Crystal & Symmetry & Method & Result & experimental value \\
\hline
IrCuAl$_{3}$ & P3m1, No. 156 & SevenNet-l3i5 (machine-learned potential) & Hill-averaged shear modulus G$_{H}$ 46.33 GPa; VRH Young's modulus 125.5 GPa; single-crystal elastic constant C11 199.8 GPa; single-crystal elastic constant C12 110.1 GPa; single-crystal elastic constant C13 99.56 GPa; single-crystal elastic constant C33 283.2 GPa & - \\
cubic diamond (C) & - & MACE-MPA-0 (machine-learned potential) & Hill-averaged shear modulus G$_{H}$ 401.3 GPa; VRH Young's modulus 876.9 GPa; single-crystal elastic constant C11 738.1 GPa; single-crystal elastic constant C12 169.1 GPa; single-crystal elastic constant C44 505.3 GPa; Poisson's ratio from the Hill-averaged bulk and shear moduli 0.093 & shear modulus 532.23 GPa (cubic, 298 K), Young's modulus 1100 GPa (diamond), C11 1076 GPa (diamond, single crystal, 298 K, adiabatic), C12 125 GPa (diamond, 300 K), C44 578 GPa (single crystal, 300 K), Poisson's ratio 0.07 (diamond, CVD) \\
Si$_{3}$GeSn$_{2}$ & Imm2, No. 44 & DFT (PBEsol) & Hill-averaged shear modulus G$_{H}$ 40.64 GPa; VRH Young's modulus 101.6 GPa; Poisson's ratio from the Hill-averaged bulk and shear moduli 0.251; empirically predicted hardness H$_{V}$ 6.136 GPa; v$_{L}$ (polycrystal) 5.272 km s⁻¹; shear sound speed (polycrystalline) 3.042 km s⁻¹ & - \\
Y$_{2}$Al$_{4}$InGaN$_{8}$ & C2/m, No. 12 & PET-OMat-S (machine-learned potential) & Hill-averaged shear modulus G$_{H}$ 108.8 GPa; VRH Young's modulus 273.5 GPa; ω$_{max}$(Γ) of the simulation cell 660.1 cm⁻¹; enthalpy of mixing ΔH$_{mix}$ from the P2/m end members YAl$_{2}$InN$_{4}$ and YAl$_{2}$GaN$_{4}$ 5.658 meV per atom; Poisson's ratio from the Hill-averaged bulk and shear moduli 0.257; v$_{L}$ (polycrystal) 7.699 km s⁻¹ & - \\
α-LiAlO$_{2}$ & - & DFT (PBE) & Hill-averaged shear modulus G$_{H}$ 98.96 GPa; VRH Young's modulus 240.7 GPa; single-crystal elastic constant C11 393.9 GPa; single-crystal elastic constant C12 86.29 GPa; single-crystal elastic constant C13 26.59 GPa; single-crystal elastic constant C33 251.7 GPa & - \\
MgZn$_{2}$Cd$_{2}$O$_{5}$ & Cm, No. 8 & SevenNet-0 (machine-learned potential) & Hill-averaged shear modulus G$_{H}$ 30.64 GPa; VRH Young's modulus 84.05 GPa; ω$_{max}$(Γ) of the simulation cell 521.3 cm⁻¹; enthalpy of mixing ΔH$_{mix}$ from the Cm end members MgZn$_{4}$O$_{5}$ and MgCd$_{4}$O$_{5}$ 9.656 meV per atom; Poisson's ratio from the Hill-averaged bulk and shear moduli 0.372; v$_{L}$ (polycrystal) 5.254 km s⁻¹ & - \\
Cd$_{2}$MgZnSe$_{4}$ & Pm, No. 6 & PET-OMat-S (machine-learned potential) & Hill-averaged shear modulus G$_{H}$ 17.33 GPa; VRH Young's modulus 46.24 GPa; ω$_{max}$(Γ) of the simulation cell 275.3 cm⁻¹; enthalpy of mixing ΔH$_{mix}$ from the Pmc21 end members CdZnSe$_{2}$ and CdMgSe$_{2}$ 3.334 meV per atom; Poisson's ratio from the Hill-averaged bulk and shear moduli 0.334; v$_{L}$ (polycrystal) 3.824 km s⁻¹ & - \\
Ga$_{5}$AlAs$_{6}$ & C222, No. 21 & MACE-MPA-0+D3(BJ) (machine-learned potential) & Hill-averaged shear modulus G$_{H}$ 36.45 GPa; VRH Young's modulus 94.29 GPa; ω$_{max}$(Γ) of the simulation cell 348.6 cm⁻¹; Poisson's ratio from the Hill-averaged bulk and shear moduli 0.293; empirically predicted hardness H$_{V}$ 5.503 GPa; v$_{L}$ (polycrystal) 4.994 km s⁻¹ & - \\
AlInN$_{2}$ & P$\bar{4}$m2, No. 115 & SevenNet-l3i5 (machine-learned potential) & Hill-averaged shear modulus G$_{H}$ 76.05 GPa; VRH Young's modulus 196.3 GPa; enthalpy of mixing ΔH$_{mix}$ from the F$\bar{4}$3m end members InN and AlN 57.25 meV per atom; Poisson's ratio from the Hill-averaged bulk and shear moduli 0.290; v$_{L}$ (polycrystal) 6.918 km s⁻¹; shear sound speed (polycrystalline) 3.759 km s⁻¹ & - \\
TaNb$_{3}$CN$_{3}$ & Pmm2, No. 25 & SevenNet-0 (machine-learned potential) & Hill-averaged shear modulus G$_{H}$ 144.4 GPa; VRH Young's modulus 374.3 GPa & - \\
SnGeSTe & R3m, No. 160 & PET-OMat-S (machine-learned potential) & Hill-averaged shear modulus G$_{H}$ 16.81 GPa; VRH Young's modulus 42.46 GPa; single-crystal elastic constant C11 66.67 GPa; single-crystal elastic constant C12 21.52 GPa; single-crystal elastic constant C13 21.72 GPa; single-crystal elastic constant C33 29.02 GPa & - \\
LaRu$_{3}$B$_{2}$ & P6/mmm, No. 191 & PET-MAD-S 1.6 (machine-learned potential) & Hill-averaged shear modulus G$_{H}$ 85.40 GPa; VRH Young's modulus 222.1 GPa; single-crystal elastic constant C11 311.3 GPa; single-crystal elastic constant C12 175.9 GPa; single-crystal elastic constant C13 85.11 GPa; single-crystal elastic constant C33 354.1 GPa & - \\